| crystal | symmetry | case | functional | remark | result | experiment |
|---|---|---|---|---|---|---|
| tetragonal Zr3Pd4As4 | I-42m | - | HLE16 | - | conduction-band effective mass 0.53 m₀ | - |
| hexagonal Ni3In | - | under 16 GPa | SevenNet-0 (machine-learned potential) | - | atomic volume 12.0 A^3/atom | - |
| tetragonal V2CrCu | P4/mmm | - | PET-OMat-S (machine-learned potential) | - | atomic volume 12.6 A^3/atom | - |
| monoclinic MgGeO3 | P2_1/m | -3% uniaxial deformation along [010] | HSE06+D3 | - | calculated E_g 5.44 eV | unstrained MgGeO3 (Pbca): optical gap 5.68 eV (polycrystal, 295 K, diffuse reflectance) |
| triclinic C12H4I4Te2S4 | P-1 | - | r2SCAN+D3(BJ) | - | calculated density 3.347 g/cm³; mean distance to the closest neighbouring atom 1.517 Å; a 7.762 Å; b-axis length 8.154 Å; c lattice constant 9.542 Å; avg. 1NN shell distance (Te site) 2.137 Å | - |
| orthorhombic Hf4Zr2FeAs2 | Amm2 | - | DFT (LDA) | - | density of states within about 0.2 eV of the Fermi energy 0.912 states/eV per atom | - |
| orthorhombic Au2In | Pnma | - | DFT-PBEsol | - | atomic volume 18.8 A^3/atom | - |
| tetragonal TlAuSe | P4/nmm | - | r2SCAN+rVV10 | - | atomic volume 24.4 A^3/atom | - |
| marcasite-type RuN2 | - | - | DFT (LDA) | doubtful: it includes the strain energy of another functional's geometry | enthalpy of formation -0.39 eV/atom | - |
| cubic Zn4GeSb3 | Pm-3m | - | DFT-r2SCAN | - | atomic volume 21.3 A^3/atom | - |
| orthorhombic C2H3As | Cmc2_1 | - | r2SCAN+D3(BJ) | - | direction-averaged hole mass m_h (harmonic mean) 1.728 m₀ | - |
| rhombohedral TlCu2BiCl6 | R-3 | - | SevenNet-0 (machine-learned potential) | - | elastic modulus C44 4.35 GPa; ν (Hill average) 0.418; polycrystalline longitudinal sound velocity 2.456 km s⁻¹; S-wave velocity of the polycrystalline material 0.919 km s⁻¹; elastic Debye temperature θ_D 99.60 K | - |
| Zr5RuFe4 | P4/mmm | on the lattice of Ti5RuFe4 | DFT-r2SCAN | - | density of states within about 0.2 eV of the Fermi energy 0.405 states/eV per atom | - |
| trigonal W2MoSe4Te2 | P3m1 | -0.75% isotropic strain within the (0001) plane | rev-vdW-DF2 | - | atomic volume 22.5 A^3/atom | - |
| rock-salt HgTe | - | under 2 GPa | DFT-r2SCAN | - | density of states within about 0.2 eV of the Fermi energy 0.556 states/eV per atom; ⟨v_F⟩ 8.157 10⁵ m/s | - |
| monoclinic Pt3Si | C2/m | - | r2SCAN-L | - | calculated E_g 0.00 eV | - |